Simulation summary

ordered Ta0.5Nb0.5C (space group P-6, no. 174), pressure: 5 GPa by AM05 => density of states within about 0.4 eV of the Fermi level 0.535 states/eV per atom
tantalum molybdenum carbide Ta5MoC6 (space group C2/m, no. 12), +1.8% [010]/[001] shear strain by revPBE => density of states within about 0.4 eV of the Fermi level 0.342 states/eV per atom
WNb3O8 (space group Pmmm) by PBE => density of states within about 0.4 eV of the Fermi level 0.477 states/eV per atom
PtPdGeSi (space group Pm, no. 6) by PBE => density of states within about 0.4 eV of the Fermi level 0.262 states/eV per atom
NbSi2C3 (space group P3m1, no. 156), under biaxial strain of -3.6% in the (11-20) plane by MS2 => density of states within about 0.4 eV of the Fermi level 0.260 states/eV per atom
brunogeierite (Fe2GeO4) by WC => density of states within about 0.4 eV of the Fermi level 0.467 states/eV per atom, spin polarisation near the Fermi level -98.67 %, largest spin moment on one atom 3.482 μB [experimental value: ordered moment 4.05 μB (for Fe, 1.8 K, neutron powder diffraction)]
Ga8P5Bi2Sb (space group R3m) by PW91 => density of states within about 0.4 eV of the Fermi level 0.117 states/eV per atom
niobium molybdenum selenide NbMoSe4 (space group Pmma, no. 51), pressure: 2 GPa by GFN1-xTB (tight binding) => density of states within about 0.4 eV of the Fermi level 0.547 states/eV per atom
tantalum tungsten molybdenum sulfide TaWMo2S8 (space group P3m1, no. 156) by vdW-DF2 (remark: doubtful) => density of states within about 0.4 eV of the Fermi level 0.176 states/eV per atom
titanium cobalt nickel silicide Ti2CoNi3Si6 (space group Amm2, no. 38), +3% uniaxial deformation along [001], cell otherwise fixed by PBE => density of states within about 0.4 eV of the Fermi level 0.329 states/eV per atom
Pt-Al-Cu compound Pt2AlCu9 (space group P4/mmm, no. 123) by PW91 => density of states within about 0.4 eV of the Fermi level 0.310 states/eV per atom
tungsten niobium sulfide W3NbS8 (space group P-6m2, no. 187), under biaxial strain of -1.5% in the (0001) plane by PBE (remark: doubtful) => density of states within about 0.4 eV of the Fermi level 0.187 states/eV per atom
platinum silicide Pt6Si5 (space group P21/m, no. 11), -3% uniaxial deformation along [010], cell otherwise fixed by PBEsol => density of states within about 0.4 eV of the Fermi level 0.153 states/eV per atom, energy relative to the unstrained cell 11.29 meV/atom, uniaxial stress, positive in tension -8.180 GPa
hafnium zirconium tantalum selenide HfZr2TaSe8 (space group C2/m, no. 12), +2.4% [001]/[010] shear strain by PBEsol (remark: doubtful) => density of states within about 0.4 eV of the Fermi level 0.284 states/eV per atom
ZnMn2S4 (space group Fd-3m) by r2SCAN => density of states within about 0.4 eV of the Fermi level 0.501 states/eV per atom, spin polarisation near the Fermi level 39.96 %, largest spin moment on one atom 3.551 μB
InAuO (space group Cmme) by PBE+D3 => density of states within about 0.4 eV of the Fermi level 0.140 states/eV per atom
AgInPBr (space group P2/m), at 3 GPa by PBEsol => density of states within about 0.4 eV of the Fermi level 0.275 states/eV per atom
molybdenum boride MoB2 (space group P63/mmc, no. 194) by vdW-DF => density of states within about 0.4 eV of the Fermi level 0.292 states/eV per atom
TiV3O8 (space group P2/m), at 15 GPa by r2SCAN => density of states within about 0.4 eV of the Fermi level 0.383 states/eV per atom, spin polarisation near the Fermi level 99.29 %, largest spin moment on one atom 1.257 μB
cobalt nickel silicide CoNi3Si8 (space group Pmmm, no. 47), (001) biaxial strain, ε∥ = +2%, ε⊥ = 0 by LDA => density of states within about 0.4 eV of the Fermi level 0.244 states/eV per atom
zirconium niobium nitride ZrNb5N6 (space group Cmmm, no. 65) by WC => density of states within about 0.4 eV of the Fermi level 0.452 states/eV per atom
gadolinium europium oxide Gd2EuO3 (space group Imm2, no. 44), +4.5% uniaxial deformation along [100], cell otherwise fixed by PBE => density of states within about 0.4 eV of the Fermi level 0.723 states/eV per atom, largest spin moment on one atom 6.594 μB, energy relative to the unstrained cell 16.37 meV/atom, uniaxial stress, positive in tension 5.628 GPa
Sn2Si3GeSb8 (space group Pm) by PBEsol => density of states within about 0.4 eV of the Fermi level 0.355 states/eV per atom
niobium titanium oxide NbTi3O8 (space group P2/m, no. 10) by GFN1-xTB (tight binding) => density of states within about 0.4 eV of the Fermi level 0.351 states/eV per atom, energy relative to the C2/m structure -20.37 meV/atom
MgZn2-type BaMg2 by PBE+D3(BJ) (remark: doubtful: the cell isn't fully relaxed) => density of states within about 0.4 eV of the Fermi level 0.733 states/eV per atom
silver sulfide Ag2S (space group P43212, no. 96) by PBEsol => density of states within about 0.4 eV of the Fermi level 0.173 states/eV per atom, highest zone-centre vibration of the computed cell 279.6 cm⁻¹
fct PtFe, pressure: 6 GPa by r2SCAN => density of states within about 0.4 eV of the Fermi level 0.677 states/eV per atom, largest spin moment on one atom 3.210 μB [experimental value: PtFe (P4/mmm): ordered moment 2.8 μB (for Fe, by neutron diffraction, on a bulk sample)]
Ti2Si4C5 (space group R-3m), on the lattice of Zr2Si4C5 by rVV10 => density of states within about 0.4 eV of the Fermi level 0.284 states/eV per atom
PbSiCSn (space group Cm, no. 8), pressure: 0.5 GPa by PBEsol => density of states within about 0.4 eV of the Fermi level 0.335 states/eV per atom
Ti3O5 (space group C2/m), +1% biaxial strain in the (100) plane by PBE => density of states within about 0.4 eV of the Fermi level 0.412 states/eV per atom
tantalum niobium carbide TaNbC (space group Pm, no. 6) by WC => density of states within about 0.4 eV of the Fermi level 0.389 states/eV per atom
cobalt nickel silicide Co3NiSi8 (space group R-3m, no. 166), under biaxial strain of -3% in the (0001) plane by PBE+D2 => density of states within about 0.4 eV of the Fermi level 0.256 states/eV per atom